With PBE0@PBE, we obtain for a two-dimensional crystal of monoclinic Al1 Ga2 In3 S3 Se3 (space group Cm, no. 8) (thickness of 2 layers) (remark: doubtful) an ionization energy of 6.00 eV.

With DFT (PBEsol), we obtain for the neutral v(N) defect (site 1 of 3) in trigonal Ga2 N1 P1 (space group P3m1, no. 156) (36-atom simulation cell, with respect to the elemental phases) an E_f of 2.90 eV.

With DFT (PBEsol), we obtain for the (11-20) surface of trigonal Hg2 Se1 Te1 (space group P3m1, no. 156) (8.8 Å thick) an E_vac − E_CBM of 4.36 eV.

Calculations on vanadium at the Mo position in a sheet of MoSe2 (molybdenum diselenide) (V doping level: 8.33%) with SCAN yield a WF of 5.60 eV.

With PW91, we obtain for the (110) surface of cubic Cd1 Li2 Mg1 (space group Fm-3m, no. 225) (11.8 Å thick) (remark: doubtful) a density of states within about 0.2 eV of the Fermi energy of 0.442 states/eV per atom.

When SiP2 (Pa-3) is measured, a = 5.681 Å (diffraction). Calculations on pyrite-type silicon diphosphide with DFT (PBEsol) yield an a-axis length of 5.699 Å.

Calculations on a two-dimensional crystal of Mo1 Se4 Ta1 with DFT (PBE) (remark: doubtful) yield a density of states within about 0.4 eV of the Fermi energy of 0.511 states/eV per atom.

Calculations on the neutral v(Si) defect (next to 2 Ge and 2 Si) in monoclinic Ge1 Si3 (space group C2/m, no. 12) (germanium-rich, 32 atoms/cell) with DFT (PBEsol) yield an E_f of 3.10 eV.

With MACE-MPA-0+D3(BJ) (machine-learned potential), we obtain for monoclinic Al3 As1 O12 P2 (space group C2, no. 5) a cell volume per atom of 13.3 A^3/atom.

With DFT (r2SCAN), we obtain for the (111) surface of YPb3 (space group Pm-3m) (17.0 Å film) (remark: doubtful) a density of states within about 0.2 eV of the Fermi energy of 0.648 states/eV per atom.

With PET-MAD-S 1.6 (machine-learned potential), we obtain for the (100) surface of tetragonal Co2 Hf1 Si2 (space group I4/mmm, no. 139) (5.6 Å thick) a surface energy per unit area of 2.87 J/m2.

With LAK, we obtain for the (010) surface of monoclinic Ba1 C1 Cl1 N1 S1 (space group P2_1/m, no. 11) (7.0 Å thick) an E_vac − E_CBM of 1.29 eV.

Calculations on a (100)-oriented film of NbAl3 (niobium trialuminide) (~8 Å thick, outermost Al replaced by W) with DFT (PBEsol) yield a WF of 4.94 eV.

With DFT (PBEsol), we obtain for a neutral Ni vacancy in B20 NiSi (space group P213) (32-atom cell) a density of states within about 0.4 eV of the Fermi energy of 0.374 states/eV per atom.

Experiment gives LiZnAs (F-43m) a band gap of 1.5 eV (direct). Calculations on Nowotny–Juza lithium zinc arsenide with PBEsol+D3 yield a calculated energy gap of 0.91 eV.

With DFT (PBEsol), we obtain for the (11-20) surface of InGaPSb (space group P3m1) (6.3 Å film) an E_vac − E_CBM of 4.68 eV.

With DFT-LDA, we obtain for a sheet of FeI2 (space group P-3m1) (1 layer) a magnetic moment per atom of 1.33 μB/atom.

Calculations on the (100) surface of monoclinic Ge2 Nb1 Si2 Ti1 (space group C2, no. 5) (4.3 Å thick) with DFT (PBE) yield a density of states within about 0.2 eV of the Fermi energy of 0.475 states/eV per atom.

Calculations on tetragonal Hf2 I1 P1 Si2 (space group P4mm, no. 99) with DFT (PBE) yield a density of states within about 0.4 eV of the Fermi energy of 0.278 states/eV per atom.

Calculations on the (11-20) surface of trigonal As2 Ca1 Zn2 (space group P-3m1, no. 164) (8.4 Å thick) with PBE+D3 yield an E_vac − E_CBM of 3.33 eV.

With LDA+SOC, we obtain for cubic Ge1 Sn1 (space group F-43m, no. 216) (remark: doubtful) a density of states within about 0.2 eV of the Fermi energy of 0.051 states/eV per atom.

With DFT (PBE), we obtain for a (110)-oriented film of InP (indium phosphide) (~8 Å thick, outermost P replaced by Sb) an ionization energy of 4.27 eV.

With hybrid DFT (HSE06), we obtain for the (0001) surface of hexagonal sodium bismuthide (space group P6_3/mmc, no. 194) (14.0 Å thick) (remark: doubtful: the k-mesh, or the interpolation on it, may be too coarse) a WF of 3.97 eV.

Calculations on the neutral Bi(Sb) defect in triclinic Bi1 Sb1 Te3 (space group P-1, no. 2) (supercell size: 30 atoms) with PBE+D3(BJ) yield a mean outward displacement of first-shell atoms from the defect site of 0.055 Å and a largest atomic shift in the host crystal of 0.084 Å.

With DFT (PBE), we obtain for the (11-20) surface of Y2ScInN4 (space group R-3m) (5.1 Å film) a calculated energy gap of 0.33 eV.

Calculations on the (001) surface of scheelite-type zirconium germanate (7.9 Å thick) with DFT (PBEsol) yield an E_vac − E_CBM of 3.59 eV.

With DFT (r2SCAN), we obtain for Na2MnTa3O8 (space group R3m) (remark: doubtful: it includes the strain energy of another functional's geometry) a ΔHf of -2.52 eV atom⁻¹.

Calculations on tetragonal Al8 Cu1 Mo2 Ni1 (space group P4/mmm, no. 123) with DFT (PBEsol) yield a B0 of 114 GPa.

With r2SCAN+rVV10, we obtain for the (100) surface of orthorhombic Ni1 Ru5 (space group Pmn2_1, no. 31) (8.1 Å thick) a calculated energy gap of 0.00 eV.

Calculations on tetragonal LiNiO2 (lithium nickel oxide) (space group I4_1/amd, no. 141) with PBE+U yield a density of states within about 0.4 eV of the Fermi energy of 0.204 states/eV per atom.

With DFT (PBE), we obtain for the neutral Li(i) defect in monoclinic La5 O9 Y1 (space group Cm, no. 8) (supercell size: 30 atoms) a net spin magnetisation per cell of 1 μ_B and a highest spin moment of any atom of 0.073 μ_B.

With DFT (PBEsol), we obtain for the neutral Si(Mg) defect in rhombohedral Mg1 O6 Si2 Zn1 (space group R3, no. 146) (supercell size: 40 atoms) a calculated maximum bandgap in the neighbourhood of the Fermi energy of 2.928 eV and a calculated gap between the highest occupied and lowest unoccupied levels of 1.682 eV.